hafnium titanate (space group R-3m) by r2SCAN => calculated minimum vertical band gap 2.227 eV
platinum by PBEsol => electronic density of states near the Fermi level (within about 0.2 eV) 1.783 states/eV per atom, average Fermi velocity 4.316 10⁵ m/s
CoRh (space group R-3m), (11-20)-plane biaxial strain: -2% by PBEsol => c-axis lattice parameter 24.40 angstrom, ρ 11.36 g/cm^3, average nearest-neighbor distance 2.441 angstrom, min. Co–1NN distance 2.366 angstrom, distance from cobalt to the furthest atom in its first coordination sphere 2.637 angstrom, strain perpendicular to the (11-20) plane 1.405 %
Cd2HgS3 (space group P3m1), +2% biaxial strain in the (0001) plane by GW (G0W0@PBE) => calculated minimum vertical band gap 0.668 eV
In4Si3O12 (space group I-43d) by MACE-MPA-0 (machine-learned potential) => aggregate compressional wave velocity VP 4.879 km/s, shear sound speed (polycrystalline) 2.610 km/s, Debye temperature from elastic constants 369.1 K
MnFeCu3Ni3 (space group P-4m2) by PET-OMat-S (machine-learned potential) => K0 152 GPa
IrCoRuSi6 (space group P3m1) by PBE => electronic density of states near the Fermi level (within about 0.2 eV) 0.375 states/eV per atom
cuprite (cuprous oxide), +1.5% strain applied along the [111] axis by rigid-ion Morse (force field) => ΔE vs. the undeformed cell 0.486 meV atom⁻¹, uniaxial stress (tension positive) 0.789 GPa
potassium tetrafluorocuprate(II) (space group P2_1/c) by r2SCAN (remark: doubtful) => reciprocal of the direction-averaged inverse hole effective mass 7.173 mₑ
In2SnSe2Te2, 2D slab by LDA (remark: doubtful) => workfunction 5.35 eV
Ga5P3As2 (space group R3m) by PBEsol+D3(BJ) => calculated band gap 1.23 eV; vs observed: GaAs0.4P0.6 (alloy, F-43m): band gap 2.1 eV (300 K)
NbVO4 (space group I-4m2) by PBEsol => a-axis length 3.858 angstrom, c-axis lattice parameter 9.635 angstrom, ρ 4.813 g/cm^3, average nearest-neighbor distance 1.969 angstrom, min. O–1NN distance 1.967 angstrom, distance from oxygen to the furthest atom in its first coordination sphere 2.022 angstrom
In2CdGeO6 (space group P-6m2), in the CuIn2GeO6 lattice by LDA => electronic density of states near the Fermi level (within about 0.2 eV) 0.076 states/eV per atom
cesium lead bromide (space group Pm-3m), in the CsPbI3 lattice by HSE06@PBE => calculated minimum vertical band gap 2.749 eV
NiClI, 2D slab, biaxially strained in plane by +1.2% by MACE-MPA-0 (machine-learned potential) => ΔE vs. the undeformed cell 1.754 meV atom⁻¹, avg. in-plane σ2D (tension > 0) 0.556 N/m
Ge3Si (space group P3m1), +3.6% uniaxial strain along [11-20] by GFN1-xTB (tight binding) => calculated band gap 0.00 eV